DFT results

Calculations on TlZr₂AsSe₂ (R3̄m) with r2SCAN+rVV10 yield an incompressibility of 69 GPa.
Calculations on Sr₄Co₃TeO₁₂ (R3̄) with r2SCAN+U yield a maximum magnetic moment on an individual atom of 2.85 μ_B, a saturation magnetisation μ_0M_s of 0.00 T and an E(lowest non-FM order) − E(FM) of -7 meV per magnetic atom.
With r2SCAN, we obtain for a (201)-oriented CaAl₂O₄ surface (P2₁/m) a γ_surf of 1.15 J/m^2.
Calculations on NaLiF₂ (P4/mmm) with r2SCAN yield a ρ_calc of 2.72 g/cm³, an energy relative to competing phases of 81 meV atom⁻¹ and a cohesive energy of the solid of 4.08 eV/atom.
Calculations on PbBAsO5 (P31) with r2SCAN yield an incompressibility of 91 GPa.
Calculations on a (100)-oriented AcInO₃ surface (Pnma) with r2SCAN yield a γ_surf of 1.15 J/m^2.
With r2SCAN, we obtain for a (013)-oriented MnFeCo surface (P2₁/m) a γ_surf of 2.27 J/m^2.
With r2SCAN, we obtain for β′-Gd₂Mo₃O₁₂ a ρ_calc of 4.53 g/cm³, an energy relative to competing phases of 9 meV atom⁻¹ and a cohesive energy of the solid of 6.16 eV/atom. Experimentally, Gd2Mo3O12 (phase not stated) has a density of 4.6 g/cm³.
Calculations on TaS₂ (P6̄2c) with r2SCAN+rVV10 yield a barrier height for layer gliding of 0.19 meV/Å² and a sliding barrier ΔE_slide (larger value if there are two inequivalent gaps) of 0.19 meV/Å².
Calculations on zircon-type ScPO₄ (I4₁/amd) with r2SCAN yield a shear modulus μ of 88 GPa and a Young modulus of 226 GPa.
Calculations on a Hᵢ center in Pt₄HgSn₇ (P4̄3m) with BEEF-vdW (remark: in a cell of 12 atoms) yield a H binding energy (one added atom) of -0.89 eV and a relaxation volume of one H interstitial of 9.4 Å3.
Calculations on Na₃Ag₃As₂ (R3̄m) with HSE06 yield a net spin moment of 0.00 μB per atom.
Calculations on MgHf2TiN4 (P4/mmm) with r2SCAN yield a shear modulus μ of 195 GPa and a Young modulus of 467 GPa.
Calculations on tetragonal TlInTe2 (I4/mcm) with r2SCAN+rVV10 yield an incompressibility of 27 GPa. Experimentally, it has a bulk modulus of 19.4 GPa (tetragonal TlSe-type (B37), powder, high-pressure synchrotron XRD).
With HSE06 (on a learned potential's structures, which DFT didn't relax again where its forces were small, with any size correction from that potential's own relaxations, and in HSE06's lattice), we obtain for Nd₅Al₃Ti₃O₁₈ (C2/m) (ion: Cu, by: interstitial, directions: 1) a HSE06-calculated migration energy Em of Cu_i along the easiest route of 5.12 eV.
Calculations on Cs₂NaTaTe₄ (C2/c) with r2SCAN+rVV10 yield a shear modulus μ of 5 GPa and a Young modulus of 12 GPa.